Simulation summary

According to HSE12s, monoclinic GdScO3 (space group No. 11) has a largest spin moment on one atom of 6.949 μB.
According to hybrid DFT (HSE06), a two-dimensional crystal of 1T-CrTe2 (1 layer) has a largest spin moment on one atom of 3.200 μB.
At the r²SCAN+rVV10 level, the (100) surface of NiTaO4 (space group I41md) (9.8 Å film) shows a largest spin moment on one atom of 1.574 μB.
At the DFT (r2SCAN) level, Ge_As (site 1 of 2) in tetragonal Ba8AgAs5 (space group No. 82) (10% Ge) (remark: doubtful: differences from other cells or methods may come from unequal k-meshes, smearings or other settings) shows a largest spin moment on one atom of 0.512 μB.
According to DFT (r2SCAN), Y2NiF8 (space group C2/m) has a largest spin moment on one atom of 1.753 μB.
According to hybrid DFT (HSE06), the monoclinic Sr2InReO6 (0 1 0) surface (space group No. 14) (8.6 Å film) has a largest spin moment on one atom of 1.085 μB.
At the r²SCAN+rVV10 level, Mo2VSe2Te4 (space group P3m1) shows a largest spin moment on one atom of 1.263 μB.
According to hybrid DFT (HSE06), rhombohedral PdRuF6 (space group No. 148) has a largest spin moment on one atom of 1.720 μB.
According to DFT (r2SCAN), a neutral Pt vacancy (site 2 of 3) in Co3Pt5 (space group Cmmm) (32-atom cell) has a largest spin moment on one atom of 2.294 μB.
According to DFT-PBEsol, the cubic Sc2IrCo (1 1 0) surface (space group No. 225) (4.4 Å film) has a largest spin moment on one atom of 0.000 μB.
According to hybrid DFT (HSE06), As_O (5-fold site) in orthorhombic Cs3ReO4 (space group No. 44) (6.25% As) (remark: doubtful: differences from other cells or methods may come from unequal k-meshes, smearings or other settings) has a largest spin moment on one atom of 0.394 μB.
According to DFT-PBEsol, Se_O (site 3 of 3) in triclinic Ba2LaRuO6 (space group No. 2) (1 in 24) (remark: not the ground state; doubtful) has a largest spin moment on one atom of 1.615 μB.
According to DFT (r2SCAN), monoclinic VTaO4 (space group No. 13) has a largest spin moment on one atom of 1.635 μB.
According to TASK, tetragonal VMoO5 (space group No. 85) has a largest spin moment on one atom of 1.083 μB. When VMoO5 (P4/n) is measured, the ordered moment is 0.41 μB (for V, 2 K, neutron powder diffraction).
According to TASK, the cubic Rb2ReI6 (1 1 1) surface (space group No. 225) (6.5 Å film) (remark: not the ground state) has a largest spin moment on one atom of 2.858 μB.
At the optB88-vdW level, the double perovskite La2CoPtO6 (0 1 0) surface (11.6 Å film) shows a largest spin moment on one atom of 2.605 μB.